First-principles data

C7H3ClN2O2 (space group P-1) (biaxially strained by +2.25% in the (001) plane) was studied in HSE06+D3, where its theoretical band gap equals 3.9 eV.

Within PBEsol+D3, carbon disulfide (space group P4_2/mnm) is found to have a theoretical band gap of 2.6 eV.

the beryllium magnesium oxide BeMgO2 (space group I-42d) was studied in PET-OMat-S (machine-learned potential) (remark: without LO-TO splitting), where its highest zone-center phonon equals 698 cm-1.

Within MACE-MPA-0 (machine-learned potential), intermetallic La2Ni2In (space group P4/mbm) ((100) plane strained biaxially by +3.6%, remaining dimensions unchanged) is found to have an energy relative to the unstrained cell of 21.76 meV/atom and a mean in-plane stress, positive in tension of 3.994 GPa.

Ce2AgAuSi2 (space group P3m1) (-3% uniaxial strain along [1-100]) was studied in DFT-PBEsol, where its magnetic moment equals 0.3 μB/atom.

Within r²SCAN+rVV10, alpha-molybdenum diboride (space group P6/mmm) is found to have a volume of 9 Å³/atom. When it is measured, the volume is 8.14 Å³/atom (diffraction).

Within DFT (LDA), ScAuTe2 (space group R-3m) (on the lattice of ScInTe2) is found to have a theoretical band gap of 0.0 eV.

C7H3F2P (space group P21/m) was studied in PET-MAD-S 1.6+D3(BJ) (machine-learned potential), where its volume equals 13 Å³/atom.

V4TiSSe9 (space group P3m1) was studied in r²SCAN+rVV10 (remark: doubtful), where its volume equals 21 Å³/atom.

Within DFT-PBEsol, ordered Cd0.2Mg0.8S0.6Te0.4 (space group Imm2) is found to have an elastic Debye temperature of 227.6 K.

Within PET-OMAD-S (machine-learned potential), PbAgSeF (space group P4/nmm) (biaxially strained by +1% in the (001) plane) is found to have a volume of 20 Å³/atom.

intermetallic Ni5Cu (space group P-6m2) was studied in PBEsol+SOC, where its magnetic moment equals 0.5 μB/atom.

the cadmium osmium chloride CdOsCl6 (space group R-3) was studied in SevenNet-0 (machine-learned potential) (remark: without LO-TO splitting), where its highest zone-center phonon equals 335 cm-1.

A freestanding sheet of scandium aluminum chloride ScAlCl6 (biaxially strained in plane by +1.5%) was studied in DFT-PBEsol, where its energy relative to the unstrained cell equals 2.134 meV/atom and its mean in-plane stress, positive in tension equals 0.575 N/m.

Sb2AsTe2 (space group C2/m) was studied in rev-vdW-DF2, where its formation energy equals 0.0 eV/atom.

Within DFT-HSE06, the manganese silver indium telluride MnAgIn2Te4 (space group I-42m) ((001) plane strained biaxially by +3%, remaining dimensions unchanged) is found to have a theoretical band gap of 0.0 eV.